Simulation summary

[LDA] IrHfLiSi (space group F4̄3m): hole eff. mass (directional harmonic avg.) = 0.653 m_0, G_Hill = 87.23 GPa, VRH-averaged elastic modulus E = 226.6 GPa, elastic stiffness coefficient c11 = 262.8 GPa, elastic stiffness coefficient c12 = 150.2 GPa
[r2SCANh] ordered In₀.₇₅Ga₀.₂₅P (space group Amm2): calculated smallest valence-to-conduction band gap at the same k-point = 1.494 eV [measured: In0.75Ga0.25P (P63mc): band gap 1.6 eV (nanostructure, 10 K, photoluminescence assigned to band-to-band emission)]
[sX-LDA] Pb₄CaSe₃S₂ (space group Cm): calculated smallest valence-to-conduction band gap at the same k-point = 1.277 eV
[PBEsol] zinc-blende AlAs (space group F4̄3m), biaxially strained by -1% in the (111) plane: static dielectric constant ε0 = 11 [measured: unstrained AlAs (F-43m): static permittivity 10.06 (300 K, derived from the measured refractive index)]